We ran PET-OMAD-S (machine-learned potential) on H6 Zn1 Zr1 (R-3m) (P = 10 GPa) and found that its mean atomic volume is 6.1 Å^3/atom.

When ordered In0.25Ga0.25Al0.5N (P-42m) is calculated with SevenNet-0 (machine-learned potential), the formation energy is -0.78 eV per atom.

We ran DFT-LDA on WMoN2 (P-3m1) (+2% biaxial strain in the (0001) plane) and found that its mean density of states in a window of roughly ±0.2 eV centred on E_F is 0.454 states/eV per atom and its average Fermi velocity is 6.998 10⁵ m/s.

We ran DFT (PBEsol) on gold(I) chloride (AuCl) (P6_3mc) and found that its mean atomic volume is 21.8 Å^3/atom.

When C1 Ti1 W1 (R3m) is calculated with DFT (PBEsol), the mean atomic volume is 12.4 Å^3/atom.

We ran DFT (PBEsol) on TlCuO (P4322) and found that its stiffness matrix element C44 is 4.06 GPa.

When Cd1 S3 Se3 Zn5 (P3m1) is calculated with GLLB-SC, the electron band mass is 0.15 m0.

We ran r2SCAN meta-GGA on ordered K2LiAs0.5P0.5 (Amm2) ((001) plane strained biaxially by +1.5%) and found that its calculated electronic band gap is 1.16 eV.

When ordered SnS0.5Se1.5 (C2/m) ((100) plane strained biaxially by +2%) is calculated with PBE+D3(BJ), the strain energy per atom is 6.869 meV per atom and the direction-averaged in-plane stress σ_ip (positive for tension) is 2.132 GPa.

When a 2D sheet of O4 Sn3 Zn1 is calculated with DFT (PBE) (remark: doubtful), the VBM depth below vacuum is 5.23 eV.

We ran DFT (PBE) on KTO (KTaO3) (Pm-3m) ((001) plane strained biaxially by -2%) (remark: doubtful) and found that its direction-averaged hole mass m_h (harmonic mean) is 1.482 m0.

We ran SevenNet-l3i5 (machine-learned potential) on silver thioarsenite (Ag3AsS3) (R3c) ([0001] axis strained uniaxially by -1.5%) (remark: doubtful: it relaxed to a cell whose proportions differ from the given one's by over 8%) and found that its mean atomic volume is 23.0 Å^3/atom. Experimentally, unstrained Ag3AsS3 (R3c) has a volume of 20.98 Å³/atom (diffraction).